Computed values

formula  space group  case  theory  remark  result  experimental value
LiCaBi  F-43m  -  DFT-LDA  -  ρ 4.844 g cm⁻³; ⟨d_NN⟩ 3.055 Å; lattice constant a 7.054 Å; mean distance between the calcium site and the 4 closest atoms 3.055 Å  -
CuAl3  C2/m  on the lattice of AgAl3  DFT (PBE)  -  density of states within about 0.2 eV of the Fermi energy 0.365 states/eV per atom  -
SnSSe  P6_3mc  (0001)-plane biaxial strain: +1.6%, cell clamped out of plane  GW (G0W0@PBE)  -  calculated band gap 1.2 eV  SnSSe (alloy, P-3m1): band gap = 1.59 eV (nanostructure, diffuse reflectance)
YCu  Pm-3m  on the lattice of YRh  DFT (PBEsol)  -  ħω_p (directional average) 5.363 eV; direction-averaged ρλ 10.81 10⁻¹⁶ Ω m²  -
Al2PAs  Cm  ε = +1% along [100], all other strain components zero  DFT (PBEsol)  -  ⟨d_NN⟩ 2.398 Å; d_min(Al–first shell) 2.375 Å; largest Al–ligand distance in the first coordination shell 2.467 Å  -
MgCoO2  Pmn21  -1% biaxial strain in the (010) plane  AM05  -  net magnetic moment μ 0.8 Bohr magnetons per atom  -
AuCu2Sn3  P-3m1  -  LAK  -  density of states within about 0.4 eV of the Fermi energy 0.335 states/eV per atom  -
willemite-II Si3N4  I-43d  +3% biaxial strain in the (001) plane, other dimensions held  DFT (PBE)  -  strain energy per atom 29.04 meV/atom; average in-plane normal stress (+ tensile, − compressive) 15.27 GPa  -
CaMgHfGe2  Cmmm  -2% biaxial strain parallel to (001)  DFT (PBEsol)  -  lattice constant a 9.590 Å; b-axis lattice constant 10.08 Å; c 4.092 Å; ρ 6.516 g cm⁻³; ⟨d_NN⟩ 2.679 Å; d_min(Ca–first shell) 2.895 Å  -
SrMnBi2  I-4m2  +1.5% [110] uniaxial strain  DFT (r2SCAN)  -  highest spin moment of any atom 4.099 Bohr magnetons  SrMnBi2 (I4/mmm): ordered moment = 3.75 μB (for Mn, at 10 K, by neutron diffraction, on a single crystal)
AuAgGa2  Fm-3m  -  DFT (PBE)  -  average volume per atom 18 Å^3/atom  -
low quartz (silicon(IV) oxide)  -  -  MS2  doubtful: it includes the strain energy of another functional's geometry  E_form -2.7 eV per atom  formation enthalpy = -910.6 kJ/mol, or -3.1461 eV/atom (low-quartz, 298 K)